formula, symmetry, case, method, remark, result, experimental value
CaMg₂, P6₃/mmc, -, DFT (PBE), doubtful, DOS near E_F (about ±0.4 eV) 0.715 states/eV per atom, -
AsClFe₂, P4mm, "ultrathin sheet, 3 layers", PBE+D3(BJ), -, computed band gap E_g 0.00 eV, -
Au₃CuSn₄(100) slab, C2/m, 5.5 Å film, DFT (PBE), -, avg. NN distance r_NN 2.703 Å; film thickness t from the outermost nuclear positions 5.208 Å; minimum nearest-neighbour distance 2.606 Å, -
NiAs-type CrSb(11-20) slab, P6₃/mmc, 6.0 Å film, DFT-LDA, -, computed band gap E_g 0.00 eV, "bulk CrSb (P63/mmc): band gap = 0 eV (a metal, no gap)"
AgAuPd₂Sn₂(10-10) slab, P-3m1, 4.0 Å film, DFT (PBEsol), -, avg. NN distance r_NN 2.635 Å; film thickness t from the outermost nuclear positions 2.970 Å; minimum nearest-neighbour distance 2.553 Å, -
MgZnSe2, P3m1, "(11-20) surface, 4.1 Å film", DFT (PBEsol), -, E_vac − E_VBM 6.25 eV, -
AlN₂Nb, P-3m1, "neutral niobium antisite on the aluminum site, under +2.4% of biaxial strain in the (0001) plane (on the ordered crystal's own axes), 36-atom cell, from the pure elements", r2SCAN+D3(BJ)-ATM+SOC, doubtful: it includes the strain energy of another functional's geometry, formation energy E_f 1.07 eV, -
Ba₂O₆SnTi, Fm-3m, -, DFT (PBEsol), -, length of lattice vector a 8.089 Å, -
ScAu2, -, "(001) film, about 13 Å thick", DFT (PBE), -, length of lattice vector a 3.572 Å; avg. NN distance r_NN 2.904 Å; thickness t measured between outermost atomic centres 11.70 Å, -
Al₂As₂GaP, Cm, "neutral phosphorus antisite on the gallium site, 36-atom cell, from the pure elements", DFT (PBEsol), -, formation energy E_f 2.40 eV, -
cotunnite (Cl₂Pb), Pnma, "(010) surface, 6.7 Å film", DFT (PBEsol), -, E_vac − E_CBM 4.54 eV, -
BN, Cmc2₁, "carbon replacing nitrogen, under +1.6% of biaxial strain in the (11-20) plane, 1 in 16", DFT (PBEsol), -, length of lattice vector a 2.539 Å; lattice constant b 4.474 Å; lattice parameter c 4.273 Å; average distance from the dopant site to its 4 nearest neighbors 1.590 Å; change in cell volume per atom 0.171 %, -
InLiO(110) slab, P4/mmm, 10.7 Å film, DFT (PBE), -, computed band gap E_g 0.00 eV, -
TbAl4, Imma, -, DFT (PBEsol), -, computed band gap E_g 0.00 eV, -
GaSe, -, sheet, DFT (PBEsol), -, E_vac − E_CBM 3.90 eV, -
Al₅Co₄Ti₃, Pm, -, DFT (r2SCAN), -, DOS near E_F (about ±0.4 eV) 0.677 states/eV per atom, -
AlO₆ScY₂(11-20) slab, R-3, 8.2 Å film, DFT (PBEsol), -, avg. NN distance r_NN 1.965 Å; film thickness t from the outermost nuclear positions 7.147 Å; minimum nearest-neighbour distance 1.832 Å, -
GeSi7, Pm, "Ga substituting for Ge, 1 in 4", DFT (PBEsol), -, computed E_gap (HOMO-LUMO) 0.000 eV, -
MgO₆Zn₅, P3m1, "neutral oxygen vacancy defect (site 1 of 6), 36-atom cell", PW91, -, computed largest energy gap near the Fermi level 1.347 eV; computed E_gap (HOMO-LUMO) 1.347 eV, -
SnGe3Si2N8, Pm, "neutral Sn-on-Si antisite (site 1 of 2), 28-atom cell", DFT (PBEsol), -, average outward movement of the atoms coordinating the defect site 0.209 Å; largest displacement magnitude among host-lattice atoms 0.460 Å, -
AuCu₃Sn₄(10-10) slab, P-3m1, 10.8 Å film, DFT (PBE), doubtful, DOS near E_F (about ±0.2 eV) 0.450 states/eV per atom, -
wurtzite SZn(11-20) slab, P6₃mc, 5.8 Å film, r2SCAN+rVV10, -, surface energy γ 0.67 J/m², -
CNZr₃, -, "(0001) thin film, about 10 Å thick, with B for the outermost C", DFT (PBEsol), -, DOS near E_F (about ±0.2 eV) 0.752 states/eV per atom, -
Fe₂Ni, Immm, "neutral iron antisite on the nickel site, 27-atom cell", DFT (PBEsol), -, average outward movement of the atoms coordinating the defect site 0.014 Å; largest displacement magnitude among host-lattice atoms 0.021 Å, -
Nb2C, Pnma, "neutral C vacancy, 24-atom cell, C-rich", DFT (PBE), doubtful: it includes the strain energy of another functional's geometry, formation energy E_f 2.68 eV, -
MgZnO2, R3m, "(11-20) surface, 4.8 Å film", AM05, doubtful: it includes the strain energy of another functional's geometry, surface energy γ 1.38 J/m², -
OZn(110) slab, F-43m, 9.7 Å film, DFT (PBEsol), -, E_vac − E_VBM 6.03 eV, "OZn (P63mc): ionisation energy = 7.7 eV (hole-blocking layer, quoted as HOMO level)"
Si2N2O, Cmc21, "neutral H interstitial, 40-atom cell", DFT (PBEsol), -, net spin magnetization integrated over the cell 1 μB, -
Al₂GaIn₂N₈Y₃, Cm, "titanium replacing yttrium (site 3 of 3), 1 in 6", r2SCAN+D3(BJ), -, computed largest energy gap near the Fermi level 1.344 eV; computed E_gap (HOMO-LUMO) 0.000 eV, -
In2Al2AsSb3, R3m, "Pb substituting for In (site 1 of 2), 1 in 8", DFT (r2SCAN), doubtful: it includes the strain energy of another functional's geometry, substitutional energy 1.25 eV, -
double perovskite LiO₆ReSr₂, I4/m, -, DFT (r2SCAN), doubtful: it includes the strain energy of another functional's geometry, formation energy -2.56 eV per atom, -
O₆PbSrTiZr, Pmm2, -, RPBE, doubtful: it includes the strain energy of another functional's geometry, mixing energy relative to Pb₂ZrTiO₆ and Sr₂ZrTiO₆ in the P4mm structure 1.457 meV per atom, -